Ru6Al5Ge in No. 65 / mBEEF / density of states within about 0.4 eV of the Fermi level 0.636 states/eV per atom
ordered ReAl0.5Ga0.5Si in No. 51 / HSE06 / volume 13.4 Å³/atom
CdSe in No. 63 / rev-vdW-DF2 / volume 25.1 Å³/atom; vs observed: CdSe (P63mc): volume = 28.05 Å³/atom (diffraction)
Xe in No. 225, pressurized to 4 GPa / HSE06+D3 / theoretical band gap 7.55 eV; vs observed: Xe (solid) at ambient pressure: band gap = 9.28 eV (Wannier exciton series limit, exciton absorption spectra)
FrRb2TaTe4 in No. 112, P222 ordering, 33% unlike pairs / PET-MAD-S 1.6 (machine-learned potential) / volume 45.8 Å³/atom
Na4AgI5 in No. 166 / SevenNet-0 (machine-learned potential) / formation energy -1.17 eV/atom
Cd3Hg2ZnTe6 in No. 8, +3% (001) biaxial strain / PET-MAD-S 1.6 (machine-learned potential) / volume 35.3 Å³/atom
MnFe3Si4 in R3, -0.8% biaxial strain in the (0001) plane / PBEsol (remark: doubtful: the smearing may have much effect on the result) / largest spin moment on one atom 0.495 μB
Na2AgAuTe2 in No. 38 / r2SCAN / volume 26.6 Å³/atom
Y3P2Bi in No. 164 / MVS / theoretical band gap 0.00 eV
Pt2S3 in R-3m, at 4.5 GPa / r2SCAN+D3(BJ) / volume 16.6 Å³/atom
SnMg2F6 in No. 189, ε = +1% along [0001], all other strain components zero / PBEsol (remark: without LO-TO splitting) / highest zone-center phonon frequency 450 cm-1
NaScTi2O6 in No. 146, using the NaScPb2O6 cell parameters / PBEsol / elastic constant C11 42.91 GPa / elastic constant C12 74.02 GPa / elastic constant C13 -39.16 GPa / elastic constant C33 49.79 GPa / elastic constant C44 -16.42 GPa
Ca2Bi2S7 in No. 74 / r2SCAN / density 4.321 g/cm³ / mean distance to the nearest neighbour 2.614 Å / lattice constant a 10.38 Å / lattice constant b 10.67 Å / lattice constant c 10.03 Å / mean distance from the Ca site to its 8 nearest neighbours 2.975 Å
GeBi2Se4, free-standing 2D crystal / HSE12s / theoretical band gap 0.35 eV
Ca5In in C2/m / HSE06 / theoretical band gap 0.00 eV